| compound | symmetry | case | theory | remark | calculated band gap [eV] | experimental value |
|---|---|---|---|---|---|---|
| WSeTe | - | ultrathin sheet, under an in-plane biaxial strain of +2.4% | DFT-PBE | - | 1.06 | - |
| WTeO₆ | R-3 | - | DFT-r2SCAN | - | 2.35 | - |
| H₄MnO₂Br₂ | C2/m | +3% [010] uniaxial strain, lateral dimensions fixed | DFT-HSE06 | not the ground state | 4.40 | - |
| Mo2SSe3 | P-3m1 | P-3m1 order with 20% unlike pairs | HSE06@PBE | - | 0.93 | - |
| Fe₂PtNi | Pmm2 | - | DFT-PBEsol | - | 0.00 | - |
| ordered In₀.₂₅Ga₀.₂₅Al₀.₅P | P-4m2 | - | HSEsol | - | 2.22 | - |
| FeSe | P4/nmm | -1.5% [110] uniaxial strain | DFT-PBE | doubtful | 0.00 | - |
| ordered In₀.₇₅Ga₀.₁₂₅Al₀.₁₂₅N | P3m1 | - | HSE06@PBE | - | 1.30 | - |
| NaAgO₂ | C2/m | [010], [100] shear strain component = +4.5% | DFT-PBEsol | - | 0.66 | - |
| ordered InCl₀.₅Br₀.₅ | - | ultrathin sheet | HSE06@PBE | - | 3.11 | - |
| ScTaReZn | F-43m | - | DFT-r2SCAN | - | 0.00 | - |
| ScAl2B5As8 | Cm | - | DFT (LDA) | - | 0.17 | - |
| ordered Hf₀.₅Zr₀.₅Se₁.₅Te₀.₅ | - | ultrathin sheet, under an in-plane biaxial strain of +0.5% | RPBE | - | 0.00 | - |
| HfNbCN | R3m | lattice fixed to that of HfWCN | DFT-r2SCAN | - | 0.00 | - |
| ordered Ga₁.₅Al₀.₅O₃ | Cm | +2% [010] uniaxial strain | HSE06@PBE | - | 4.45 | Ga1.5Al0.5O3 (alloy, monoclinic beta, C2/m): band gap 5.15 eV (film, XPS energy loss onset) |
| ZnY₆Ag | P-6m2 | - | DFT-PBE | - | 0.00 | - |
| YGa3N4 | Pm | on the lattice of InGa3N4 | GW (G0W0@PBE) | - | 2.25 | - |
| YScGaN₃ | P3m1 | - | AM05 | - | 0.72 | - |
| ordered MnPS₁.₅Se₁.₅ | R3 | (0001) biaxial strain, ε = +3% | rev-vdW-DF2 | - | 0.91 | - |
| Fe2AsI | - | sheet, -0.5% uniaxial strain in its plane, at right angles to a shortest lattice vector | DFT-HSE06 | - | 0.00 | - |
| ordered GeS₁.₇₅Se₀.₂₅ | P3m1 | (0001) biaxial strain, ε = +2% | DFT-HSE06 | - | 0.68 | - |
| zinc-blende GaN | F-43m | - | DFT-PBEsol | - | 1.50 | band gap 3.3 eV (zincblende, 0 K) |
| CdGa₂Se₄ | Aem2 | - | DFT-PBE | - | 0.95 | CdGa2Se4 (I-4): band gap 2.43 eV |
| zinc-blende SnC | F-43m | +1.6% uniaxial strain along [110] | HSE06@PBE | - | 1.41 | - |